Computed values

r²SCAN run on V2SO6 (#136) finished: maximum spin magnetic moment on a single atom = 1.180 μB
SCAN run on Cu2CoSnS4 (copper cobalt tin sulphide) (#42), +2% equibiaxial strain in (001), other strain components zero finished: maximum spin magnetic moment on a single atom = 2.254 μB
PBE+U run on AgCuFeO2 (#62) finished: maximum spin magnetic moment on a single atom = 3.960 μB
r²SCAN run on Cs6MnO4 (#186) finished: maximum spin magnetic moment on a single atom = 4.340 μB
r²SCAN run on Na2CrFeO4 (#74) finished: maximum spin magnetic moment on a single atom = 4.100 μB
PBE+U run on Bi4MnGa7O18 (#3) finished: maximum spin magnetic moment on a single atom = 3.850 μB
PBE run on FeVO4 (iron orthovanadate) (#63), applied [001]–[010] shear of +1.5% (remark: not the ground state) finished: maximum spin magnetic moment on a single atom = 3.964 μB, strain-induced change in total energy = 0.493 meV/atom, shear stress σ_s = 0.869 GPa; vs experiment: unstrained FeVO4 (P-1): ordered moment 4.51 μB (for Fe, the largest of three sites, along the ellipse's major axis, at 2 K, by neutron diffraction)
SCAN run on MgFe2O4 (magnesium ferrite) (#141) finished: maximum spin magnetic moment on a single atom = 4.112 μB; vs experiment: MgFe2O4 (spinel, Fd-3m): ordered moment 2.48 μB (for Fe, Fe3+ on octahedral B site, 14 mol% Mg on A sites, neutron diffraction)
r²SCAN run on Li3AgMn2O6 (C2/m) finished: maximum spin magnetic moment on a single atom = 3.030 μB
WC run on KLaRu2O6 (#123) (remark: doubtful) finished: maximum spin magnetic moment on a single atom = 0.182 μB
PBE run on MnHgSSe (P3m1) finished: maximum spin magnetic moment on a single atom = 4.264 μB
PBE run on K6NiBi3Sb2 (#59) finished: maximum spin magnetic moment on a single atom = 0.000 μB
PBEsol run on LiAsCr4O8 (#119), +1% (001) biaxial strain finished: maximum spin magnetic moment on a single atom = 2.245 μB, strain-induced change in total energy = 1.108 meV/atom, average of the two in-plane principal stresses (tension taken as positive) = 1.691 GPa
TPSS run on BaNi2PAs (#99), ferromagnetic configuration finished: maximum spin magnetic moment on a single atom = 0.244 μB
HSE06 run on thortveitite-type dimanganese diphosphate, +1% (100) biaxial strain finished: maximum spin magnetic moment on a single atom = 4.600 μB
PBE0 run on Gd2O3 (gadolinium sesquioxide) (#164), keeping the Y2O3 lattice finished: maximum spin magnetic moment on a single atom = 6.840 μB
PBE run on GdB6 (gadolinium hexaboride) (#221) finished: maximum spin magnetic moment on a single atom = 6.602 μB; vs experiment: ordered moment 6.9 μB (for Gd, by neutron diffraction)
PBE+U run on Ba3V2AlO9 (#8) finished: maximum spin magnetic moment on a single atom = 1.000 μB
SCAN run on RbFeF4 (rubidium iron tetrafluoride) (#123) finished: maximum spin magnetic moment on a single atom = 4.198 μB
r²SCAN run on Cs2CuFeF6 (P-3m1) finished: maximum spin magnetic moment on a single atom = 4.160 μB
rev-vdW-DF2 run on MnBr2 (C2/m) finished: maximum spin magnetic moment on a single atom = 4.369 μB; vs experiment: MnBr2 (trigonal, P-3m1): ordered moment 5 μB (for Mn, 1.35 K)
PBE run on Rb7MnP4 (Pmn21) finished: maximum spin magnetic moment on a single atom = 2.130 μB
PBE run on BaSrNiO3 (#44), pressurized to 3 GPa finished: maximum spin magnetic moment on a single atom = 0.081 μB
LDA+U run on Sb2CoFeO6 (#146) finished: maximum spin magnetic moment on a single atom = 4.160 μB
PBEsol run on MnAs2O4 (P42/mbc) (remark: not the ground state) finished: maximum spin magnetic moment on a single atom = 4.403 μB
PBE run on Sr2V2Ir4Ge3 (#63) finished: maximum spin magnetic moment on a single atom = 0.000 μB
r²SCAN run on Sr2Hg3Mn7O14 (C2/m) finished: maximum spin magnetic moment on a single atom = 3.810 μB
PBE+U run on Mn6SbFeO12 (#8) finished: maximum spin magnetic moment on a single atom = 4.300 μB
PBE run on Rb2MnSe2 (#72), keeping the Rb2MnS2 lattice finished: maximum spin magnetic moment on a single atom = 4.195 μB
LAK run on MnNiF4 (#65) (remark: not the ground state) finished: maximum spin magnetic moment on a single atom = 4.626 μB
HSE03 run on LaGdV2O6 (#123) (remark: not the ground state) finished: maximum spin magnetic moment on a single atom = 7.016 μB
PBEsol run on Re2O4Cl5 (#1), -0.75% (001) biaxial strain finished: maximum spin magnetic moment on a single atom = 0.718 μB